Calculated properties

GaSb (No. 205) | optPBE-vdW | Poisson's ratio (Hill average): 0.244 | Vickers hardness (empirical estimate): 3.866 GPa | longitudinal speed of sound in a polycrystal: 3.647 km/s | transverse speed of sound in a polycrystal: 2.123 km/s | elastic Debye temperature: 230.9 K; vs lab value: GaSb (F-43m): Knoop hardness 4.41 GPa, longitudinal speed of sound 4.3 km/s, transverse speed of sound 2.52 km/s; GaSb (sphalerite, F-43m): Poisson's ratio 0.3; GaSb (zincblende, F-43m): Debye temperature 274 K (200 K, calorimetric)
γ-MoC (P-6m2), +1.8% shear strain between [0001] and [11-20] | r2SCAN | mean distance to the nearest neighbour: 2.176 Å | shortest distance from Mo to its first shell of neighbours: 2.176 Å | longest distance from Mo to its first shell of neighbours: 2.210 Å
NaGaSbH (No. 186) | r2SCAN | hole mass (harmonic mean over directions): 0.175 m_e | median energy of the optical transitions: 3.727 eV
La2PdPtGa4Al8 (No. 139) | PBEsol | volume: 18.6 Å³/atom
Hf4Ni3Zn (P4/mmm) | LDA | density of states within about 0.2 eV of the Fermi level: 0.805 states/eV per atom
Sr2CN2F2 (No. 164) | PET-MAD-S 1.6 (machine-learned potential) | volume: 16.9 Å³/atom
CsKGe2P2 (P3m1) | HSE06 | calculated band gap: 1.07 eV
RaAs2O6 (No. 162) | r2SCAN | volume: 14.1 Å³/atom
VTa8 (No. 139) | PBEsol | bulk modulus: 205 GPa
Zr2PdMn3Al2 (P3m1) | HSE06 | volume: 18.0 Å³/atom
CClN (No. 107), at 3 GPa | rVV10 | volume: 18.3 Å³/atom; vs lab value: CClN (Pmmn) at ambient pressure: volume 21.63 Å³/atom (diffraction)
FrRbNaSb (No. 164) | PBEsol | bulk modulus: 12 GPa
TaAu3 (No. 59) | r2SCAN | energy of formation: -0.02 eV/atom
IrAl2 (No. 225) | r2SCAN | volume: 16.7 Å³/atom
Mo3Mn5 (P4/mmm) | LDA | calculated band gap: 0.00 eV
Cu2ZnBr2I2 (No. 1) | PBEsol | bulk modulus: 25 GPa